First-principles data

According to DFT-PBE, Mn<sub>3</sub>Ru<sub>4</sub> (R3) (at p = 10 GPa) has a net moment of 0.5 μB/atom.

According to DFT-PBE, CrV<sub>3</sub>O<sub>8</sub> (C2/m) has a net moment of 0.4 μB/atom.

At the PBE+U level, PbFe<sub>2</sub>Ca<sub>2</sub>O<sub>7</sub> (Cmc2<sub>1</sub>) shows a net moment of 0.0 μB/atom.

According to DFT (LDA), La2Fe3AuSi4 (P-4m2) (remark: not the ground state; doubtful) has a net moment of 0.1 μB/atom.

According to DFT-r2SCAN, CoIrBi<sub>2</sub>O<sub>6</sub> (P4mm) has a net moment of 0.4 μB/atom.

According to DFT-PBE, Fe<sub>8</sub>NbHf<sub>3</sub> (P3m1) (ferromagnetic order) has a net moment of 1.0 μB/atom.

At the LDA (VWN) level, Sn<sub>2</sub>Ni<sub>3</sub>Mn<sub>3</sub> (P4mm) shows a net moment of 1.0 μB/atom. When Ni1.5Mn1.5Sn (alloy, Fm-3m) is measured, the saturation moment per atom is 1 μB (3 K, SQUID M(H) extrapolated from 7 T to zero field).

According to DFT-PBEsol, Pt<sub>4</sub>NiCoRu<sub>2</sub> (R-3m) has a net moment of 0.5 μB/atom.

At the WC level, NiMn2S4 (Fd-3m) shows a net moment of 0.7 μB/atom.

According to DFT-PBEsol, NiCoHfSi<sub>2</sub> (I-4m2) (applied [100]–[001] shear of +2.25%) has a net moment of 0.1 μB/atom.

According to DFT-PBE, TiV3O6 (R3m) has a net moment of 0.1 μB/atom.

According to DFT-HSE06, VAlO3 (R-3) (-4.5% biaxial strain in the (0001) plane) has a net moment of 0.4 μB/atom.

At the DFT-PBEsol level, Cu<sub>4</sub>Ni<sub>3</sub> (I4/mmm) (at p = 12 GPa) shows a net moment of 0.1 μB/atom.

According to PBE+U, InVSi2O6 (C2/c) has a net moment of 0.2 μB/atom.

According to PBE+U, NiLiSiO<sub>4</sub> (Imma) has a net moment of 0.1 μB/atom.

At the DFT-PBE level, CrMn2Si6 (C222) shows a net moment of 0.2 μB/atom.